Computed values

According to DD-RSH-CAM, α-Zn3BPO7 has a calculated largest spacing between adjacent energy levels near the Fermi level of 7.636 eV and a calculated energy gap between occupied and unoccupied states of 7.636 eV.
At the DSH level, P substituting for C in TiSiC2 (space group P-4m2, no. 115) (x_P = 12.5%) shows a calculated largest spacing between adjacent energy levels near the Fermi level of 0.323 eV, a calculated energy gap between occupied and unoccupied states of 0.264 eV, a total spin magnetic moment of the cell of 1 μB and a maximum spin magnetic moment on a single atom of 0.160 μB.
According to TASK, Ru substituting for Ir in ullmannite-type IrSbSe (space group P213) (1 in 8) has a calculated largest spacing between adjacent energy levels near the Fermi level of 1.516 eV and a calculated energy gap between occupied and unoccupied states of 0.000 eV.
At the HSE level, SrCaGe (space group P31m, no. 157) shows a calculated largest spacing between adjacent energy levels near the Fermi level of 0.220 eV and a calculated energy gap between occupied and unoccupied states of 0.220 eV.
According to r2SCANh, a neutral Se-on-Cu antisite (next to 1 Cu, 2 S, 2 Se and 2 Zr) in Cu2ZrSSeTe (space group P-1) (24-atom cell) has a calculated largest spacing between adjacent energy levels near the Fermi level of 0.877 eV and a calculated energy gap between occupied and unoccupied states of 0.000 eV.
According to LC-ωPBE, Co substituting for Sn in rock-salt SnTe (space group Fm-3m) (1 in 16) (remark: doubtful) has a calculated largest spacing between adjacent energy levels near the Fermi level of 4.678 eV. As measured, undoped SnTe (NaCl type, Fm-3m) has a band gap of 0.3 eV.
At the HSE level, neutral As on the Ga site (site 4 of 4) in ordered GaP0.125As0.875 (space group Cmm2, no. 35) (simulation box of 32 atoms) shows a calculated largest spacing between adjacent energy levels near the Fermi level of 0.787 eV and a calculated energy gap between occupied and unoccupied states of 0.787 eV.
According to vdW-DF-cx, Zn11CdS2Se10 (space group R3, no. 146) (far configuration) has a calculated largest spacing between adjacent energy levels near the Fermi level of 1.422 eV and a calculated energy gap between occupied and unoccupied states of 1.422 eV.
According to HSE, Ga substituting for Cu in hexagonal β-CuCNS (substituted fraction x = 1/8) has a calculated largest spacing between adjacent energy levels near the Fermi level of 3.033 eV and a calculated energy gap between occupied and unoccupied states of 3.033 eV. Experimentally, undoped CuCNS (P63mc) has a band gap of 3.6 eV.
At the HSE level, Zn4SnGeO8 (space group C2/m) shows a calculated largest spacing between adjacent energy levels near the Fermi level of 2.969 eV and a calculated energy gap between occupied and unoccupied states of 2.969 eV.
According to r2SCAN+rVV10, a neutral Cl interstitial in Tl2MnGeCl6 (space group R-3) (30-atom cell) (remark: not the ground state) has a calculated largest spacing between adjacent energy levels near the Fermi level of 1.796 eV and a calculated energy gap between occupied and unoccupied states of 0.000 eV.
According to DD-r2SCANH, In substituting for Tl in Tl2AlF5 (space group Cmcm, no. 63) (substituted fraction x = 1/8) has a calculated largest spacing between adjacent energy levels near the Fermi level of 5.669 eV and a calculated energy gap between occupied and unoccupied states of 5.669 eV.
At the TPSSh level, Hf2WIrO8 (space group Cmmm, no. 65) shows a calculated largest spacing between adjacent energy levels near the Fermi level of 0.752 eV, a calculated energy gap between occupied and unoccupied states of 0.752 eV and a maximum spin magnetic moment on a single atom of 0.791 μB.
At the HSE level, RbK2Bi (space group Fm-3m) shows a calculated largest spacing between adjacent energy levels near the Fermi level of 0.748 eV and a calculated energy gap between occupied and unoccupied states of 0.748 eV.
According to LDA, CaZn3F8 (space group Cm, no. 8) has a calculated largest spacing between adjacent energy levels near the Fermi level of 3.679 eV and a calculated energy gap between occupied and unoccupied states of 3.679 eV.
According to HSE, Sn2Ge4SeTe5 (space group P1, no. 1) has a calculated largest spacing between adjacent energy levels near the Fermi level of 0.464 eV and a calculated energy gap between occupied and unoccupied states of 0.464 eV.